Computed values

Formula	Space group	Method	Result	measured
zinc-blende ZnS	F-43m	HSE06+D3	mean atomic volume 19 A^3/atom	volume = 19.84 Å³/atom (diffraction)
orthorhombic Bi6Cu3S10I	Pnma	PBEsol	enthalpy of formation -0.4 eV per atom	-